Computed values

## ordered Ta0.2Nb0.8 (space group I4/m)
r²SCAN results
a-axis length: 7.385 Å
unit-cell edge length c: 3.304 Å
density: 10.19 g/cm^3
average nearest-neighbour interatomic distance: 2.839 Å
separation of the closest pair of atoms: 2.829 Å

## CuSiO3 (space group Pmma)
r2SCAN+D3(BJ) results
remark: not the ground state
a-axis length: 8.609 Å
unit-cell parameter b: 2.832 Å
unit-cell edge length c: 4.598 Å
density: 4.136 g/cm^3
average nearest-neighbour interatomic distance: 1.685 Å
average distance from Si to its 4 nearest neighbors: 1.639 Å
expt.: a = 8.774, b = 2.833, c = 4.636 Å (orthorhombic, CuGeO3 type, powder, standard setting, X-ray diffraction, on the paper's own axes)

## Ge3P4 (space group P-43m)
r²SCAN results
a-axis length: 5.225 Å

## Sc3MoN4 (space group P2/c)
r²SCAN results
a-axis length: 5.451 Å
unit-cell parameter b: 6.274 Å
unit-cell edge length c: 5.358 Å
density: 5.504 g/cm^3
average nearest-neighbour interatomic distance: 2.173 Å
angle β between the conventional lattice vectors a and c: 109.2 deg

## BaZrO3 (space group I4/mcm), Mg substituting for Zr, 1 in 8
GGA-PBEsol results
a-axis length: 5.900 Å
unit-cell edge length c: 8.358 Å
mean dopant-site bond length (CN = 6): 2.108 Å
ΔV/V (per-atom volumes): -0.174 %

## InGa5Sb6 (space group P1), Zn substituting for In, 1 in 4
r²SCAN results
a-axis length: 4.366 Å
unit-cell parameter b: 7.572 Å
unit-cell edge length c: 11.56 Å
mean dopant-site bond length (CN = 4): 2.606 Å
ΔV/V (per-atom volumes): -1.192 %

## BaAg2SiSe4 (space group I-42m), Cd_Ag center, 25% Cd-doped
r²SCAN results
a-axis length: 7.223 Å
unit-cell edge length c: 8.245 Å
mean dopant-site bond length (CN = 4): 2.805 Å
ΔV/V (per-atom volumes): 2.247 %

## Fr4TiSe4 (space group I-42m)
r²SCAN results
a-axis length: 7.375 Å
unit-cell edge length c: 14.55 Å